DFT results

| compound | symmetry | system | functional | remark | highest-frequency Γ mode without LO–TO splitting [cm⁻¹] | experiment |
|---|---|---|---|---|---|---|
| Ga2Ir | P4/mmm | - | PBE | without LO-TO splitting | 232 | - |
| KLaZr2O6 | I-42m | - | SevenNet-l3i5 (machine-learned potential) | without LO-TO splitting | 765 | - |
| MgWO4 | Cmcm | - | SevenNet-0 (machine-learned potential) | without LO-TO splitting | 922 | MgWO4 (P2/c): highest zone-centre phonon 917 cm⁻¹ (Raman spectroscopy) |
| zirconium disulfide (ZrS2) | P2_1/c | - | PET-OMat-S (machine-learned potential) | without LO-TO splitting | 381 | ZrS2 (1T trigonal, P-3m1): highest zone-centre phonon 334 cm⁻¹ (300 K, micro-Raman spectroscopy) |
| Li2PdAl | F-43m | - | r2SCAN | without LO-TO splitting | 433 | - |
| WZrS3Se | P3m1 | - | GFN1-xTB (tight binding) | doubtful: it relaxed to a cell whose proportions differ from the given one's by over 8%; without LO-TO splitting | 379 | - |
| CdZnAsI | R3m | -3% biaxial strain in the (0001) plane | PBEsol | without LO-TO splitting | 262 | - |
| ZrTa5CN5 | P3m1 | - | PET-MAD-S 1.6 (machine-learned potential) | without LO-TO splitting | 709 | - |